Calculated properties

Cu$_{2}$ZnSiTe$_{3}$S (001) (Cm, No. 8)
functional: r2SCAN+rVV10
remark: may be polar
surface energy γ: 0.75 J/m^2

YAM (Y$_{4}$Al$_{2}$O$_{9}$)
functional: r2SCAN0
theoretical electronic band gap: 7.17 eV

Cu2CdGeTe3Se (Cm)
functional: r2SCAN
G: 23 GPa
Young's modulus: 61 GPa

Pd5SnTe2 (Pbam)
functional: r2SCAN, for the best-conducting or the mean polarisation
remark: above a zero of ε1 at 2.66 eV that is too damped to count
lowest plasmon energy ħω_p (highest-conductivity or averaged polarization): 15.90 eV

Ni$_{2}$GeO$_{4}$ (Pnma, No. 62)
functional: r2SCAN+U
G: 72 GPa
Young's modulus: 186 GPa

KNaLaTaO$_{5}$ (P4/nmm, No. 129)
functional: r2SCAN+rVV10
highest AO figure of merit for longitudinal acoustic waves: 1.62 10⁻¹⁵ s³/kg
maximum Brillouin figure of merit n⁷p²/(ρv): 62.2 10⁻⁹ m² s/kg
pressure coefficient of the mean refractive index: 4.02 10⁻³ per GPa
highest photoelastic stress coefficient: 3.76 per TPa

Ca$_{2}$BiScO$_{6}$ (P2$_{1}$/c, No. 14), temperature: 300
functional: HSE06
HSE06 lattice thermal conductivity κ$_{lat}$ in the c direction at room temperature from the phonon Boltzmann equation: 4.31 W/(m K)

ZrV$_{3}$O$_{9}$ (C2/c, No. 15)
functional: r2SCAN
bulk elastic modulus: 39 GPa

Cu$_{5}$Sn$_{2}$ (Cmcm, No. 63)
functional: r2SCAN
enthalpy of formation: 0.04 eV atom⁻¹

SrTi$_{2}$O$_{5}$ (Pnma, No. 62)
functional: r2SCANh
mean atomic volume: 12.9 Å^3/atom
experiment: SrTi2O5 (Cmm2): volume = 24.65 Å³/atom (diffraction)

LaBi3Ti3O12 (Pc)
functional: r2SCAN+rVV10
bulk elastic modulus: 101 GPa

Cs2Tb6N2Te7 (C2/m)
functional: r2SCAN+rVV10
remark: 4f moments left out
total magnetic moment per atom: 0.00 μB/atom

Ti$_{7}$TaC$_{8}$ (Fm$\bar{3}$m, No. 225)
functional: r2SCAN
enthalpy of formation: -0.98 eV atom⁻¹

Hg$_{2}$Ge$_{2}$AsP$_{3}$ (C2, No. 5)
functional: Boltzmann equation in r2SCAN
coherence fraction κ$_{C}$/(κ$_{P}$ + κ$_{C}$) at room temperature from r2SCAN BTE calculations: 2.73 %
average relative linewidth ⟨Γ/ω⟩ at room temperature from the r2SCAN phonon Boltzmann equation: 1.49 %

In$_{3}$AsTe$_{6}$ (P$\bar{1}$, No. 2)
functional: HSE06 with spin-orbit coupling where it matters, at 300 K
n-type DOS effective mass m$_{d}$* at the HSE06 level: 0.56 m₀

Sr$_{2}$NbO$_{4}$ (102) (I4/mmm, No. 139)
functional: r2SCAN
work function Φ: 2.65 eV

CoSb2-type RhP$_{2}$
functional: HSE06
enthalpy of formation: -0.86 eV atom⁻¹

CaMgTl (P-62m)
functional: r2SCAN, from the optical spectrum
ω$_{p}$,intra: 3.80 eV

MoO$_{2}$Br$_{2}$ (Cc, No. 9)
functional: r2SCAN+D4
total magnetic moment per atom: 0.00 μB/atom

Ag2CdSiTeSe3 (Cm)
functional: r2SCANh
mean atomic volume: 27.0 Å^3/atom

CuTl$_{2}$P (R3m, No. 160)
functional: the bands' velocities (r2SCAN, with PBEsol's spin-orbit correction)
ħω_p (r2SCAN, incl. any SOC correction): 3.08 eV

DyTaO$_{4}$ (P$\bar{1}$, No. 2)
functional: HSE06
remark: 4f levels left out
theoretical smallest direct gap: 5.51 eV
theoretical band gap with SOC: 5.27 eV

La5Bi4Se (Immm), (103) surface
functional: r2SCAN
work function Φ: 3.30 eV

Mg2HgZnSe4 (I-42m)
functional: HSE06
theoretical smallest direct gap: 2.09 eV
density: 5.00 g/cm³
energy relative to competing phases: 11 meV/atom

InAl$_{3}$As$_{4}$ (P$\bar{4}$3m, No. 215)
functional: r2SCANh
theoretical smallest direct gap: 2.34 eV
theoretical band gap with SOC: 2.22 eV
density: 4.29 g/cm³
energy relative to competing phases: 12 meV/atom

Bi$_{2}$O$_{2}$Se (I4/mmm, No. 139)
functional: HSE06 with spin-orbit coupling
signed inversion gap at the HSE06 level (positive if normal, negative if inverted): 1.62 eV
HSE06 band gap including spin–orbit coupling: 0.85 eV
topological gap (HSE06): 0.00 eV

Hg$_{2}$Cd$_{2}$ZnSe$_{5}$ (C2, No. 5)
functional: HSEsol
total magnetic moment per atom: 0.00 μB/atom

Ba2In2O5 (Ima2), gap: own, wavelength: 589, thickness: 500
functional: r2SCAN with independent particles and r2SCANh's gap, at long wavelengths
n(0) (IPA): 1.99
zero-frequency birefringence at the independent-particle level: 0.080

Y$_{2}$Ir$_{2}$Ge (C2/c, No. 15)
functional: r2SCAN
mean atomic volume: 20.1 Å^3/atom

SrGe$_{4}$O$_{9}$ (C2, No. 5)
functional: r2SCAN
total magnetic moment per atom: 0.00 μB/atom

Hf$_{3}$GeO$_{8}$ (I$\bar{4}$2m, No. 121), temperature: 300
functional: Boltzmann equation in PBEsol
isotropic average of κ$_{ph}$ at room temperature from the Peierls-Boltzmann equation at the PBEsol level: 3.30 W/(m K)
PBEsol Boltzmann-transport lattice thermal conductivity κ$_{l}$ along the lowest-κ direction at room temperature: 2.69 W/(m K)
lattice thermal conductivity anisotropy κ$_{max}$/κ$_{min}$ at room temperature (PBEsol, BTE): 1.34
mean relative phonon linewidth at room temperature (BTE, PBEsol): 2.90 %
κ$_{C}$/(κ$_{P}$ + κ$_{C}$) at room temperature (PBEsol phonon BTE): 13.05 %

NaBiO$_{2}$ (C2/c, No. 15), temperature: 300, grain: 20
functional: PBEsol
κ$_{lat}$,c (300 K, BTE, PBEsol): 2.68 W/(m K)